| formula | space group | case | theory | remark | result | expt. |
|---|---|---|---|---|---|---|
| Mn₆CN₂ | P3̄1m | 15 GPa | SOGGA | - | computed band gap 0.00 eV | - |
| BeZnSnGeP₄ | Aem2 | - | PET-MAD-S 1.6 (machine-learned potential) | - | bulk modulus 74 GPa | - |
| Ru₄PdGa₅ | P4/mmm | - | r²SCAN | - | elastic constant C33 316.1 GPa; elastic constant C44 94.51 GPa; Poisson's ratio (Hill average) 0.312; longitudinal speed of sound in a polycrystal 5.599 km/s; transverse speed of sound in a polycrystal 2.925 km/s; elastic Debye temperature 407.6 K | - |
| V₂MoC₂ | Cmc2₁ | at the lattice parameters of V₂CrC₂ | MS-B86bl | - | density of states within about 0.2 eV of the Fermi level 0.522 states/eV per atom | - |
| gamma-GeTe | - | 2 GPa | rev-vdW-DF2 | - | median energy of the optical transitions 1.142 eV | - |
| ScAg₃As₂O₈ | C2/m | under biaxial strain of +1.6% in the (100) plane | HSE06 | - | volume 13.8 Å³ per atom | - |
| ZrAgAl | P6̄2m | - | HSE06 | - | energy of formation -0.26 eV per atom | - |
| CH₃N₃O₂S | P1̄ | 1.5 GPa | rVV10 | - | volume 10.3 Å³ per atom | CH3N3O2S (P-1) at ambient pressure: volume 11.45 Å³/atom (120 K, diffraction) |
| Fe2Co | P-3m1 | +2.4% biaxial strain in the (0001) plane, other dimensions held | PBEsol+SOC | - | density of states within about 0.2 eV of the Fermi level 0.666 states/eV per atom; largest spin moment on one atom 2.561 μB; largest orbital moment on one atom, in size 0.087 μB | - |
| Zr₃IrCoNiAl₃ | P6̄ | under biaxial strain of +2.4% in the (0001) plane | BLYP | - | computed band gap 0.00 eV | - |
| CuBiO2 | P21/m | -2.25% biaxial strain in the (001) plane | PBEsol | - | lowest optical phonon at the zone centre (negative if imaginary) 68.56 cm⁻¹ | - |
| β-Al₂TiO₅ | - | under uniaxial strain of -1% in the [001] direction | vdW-DF2 | - | computed band gap 2.99 eV | - |
| MnIrCoPb | F4̄3m | at the lattice parameters of MnIrCoGe | r²SCAN | - | bulk modulus 370 GPa | - |
| Mg4CdTe5 | P3m1 | - | HSE06 | - | computed band gap 2.46 eV | - |
| In₂Al₃As₃Bi₂ | Imm2 | - | SCAN | - | density of states within about 0.2 eV of the Fermi level 0.067 states/eV per atom | - |
| ordered Cd₀.₆Hg₀.₄S₀.₈Te₀.₂ | Imm2 | - | TPSS | doubtful: it includes the strain energy of another functional's geometry | energy of formation -0.37 eV per atom | - |
| AuBiAs | P213 | - | r²SCAN | - | bulk modulus 84 GPa | - |
| HgCdSeTe | P-4m2 | on the lattice of HgZnSeTe | HSE06 | - | computed band gap 0.76 eV | - |
| Tl2CaPbBr6 | Fm-3m | - | TASK | - | computed band gap 4.83 eV | - |
| Mg₄RhNi₂Ag | R3̄m | - | SCAN+rVV10 | - | density of states within about 0.2 eV of the Fermi level 0.504 states/eV per atom | - |
| Lu3HfZn2Al6 | R3m | - | PBEsol | - | volume 18.0 Å³ per atom | - |
| Ni3Cu3Ga2 | Pmmm | +3% biaxial strain in the (010) plane | PET-OMat-S (machine-learned potential) | - | energy relative to the unstrained cell 11.12 meV/atom; mean in-plane stress, positive in tension 4.601 GPa | - |
| C3H7PO2 | P-1 | - | rVV10 | doubtful | mean electron mass 5.33 electron masses | - |
| Ti8V | I4/mmm | - | PBEsol | - | density of states within about 0.2 eV of the Fermi level 2.052 states/eV per atom | - |
| Lu₂Mo₂C₃ | C2/m | under biaxial strain of -1.5% in the (001) plane | OFR2 | - | density of states within about 0.2 eV of the Fermi level 0.304 states/eV per atom | - |
| ordered Ge₀.₅Si₀.₅O₂ | P4̄2₁m | under biaxial strain of -1.6% in the (100) plane | PBEsol+D3(BJ) | - | computed smallest direct gap 3.291 eV | - |
| LiN₃ | R3̄m | - | rSCAN | doubtful: it includes the strain energy of another functional's geometry | energy of formation -0.16 eV per atom | LiN3 (C2/m): formation enthalpy 11 kJ/mol |
| Mg₄La₂NdAg₄ | Immm | - | PBEsol | - | lattice constant a 4.403 Å; lattice constant b 8.034 Å; lattice constant c 14.97 Å; density 5.960 g/cm³; mean distance to the nearest neighbour 2.909 Å | - |
| Cu2In4AsPSe4 | C222 | - | TASK | - | mean electron mass 0.06 electron masses | - |
| rock-salt SnS | Fm-3m | - | LDA | doubtful: it includes the strain energy of another functional's geometry | energy relative to the Imm2 structure -36.07 meV/atom | - |
| ZrPdGe4 | P2/m | - | PET-OMat-S (machine-learned potential) | - | volume 19.1 Å³ per atom | - |
| post-perovskite Al₂O₃ | - | 6 GPa | rigid-ion Morse (force field) | - | volume 7.9 Å³ per atom | Al2O3 (R-3c) at ambient pressure: volume 8.50 Å³/atom (diffraction) |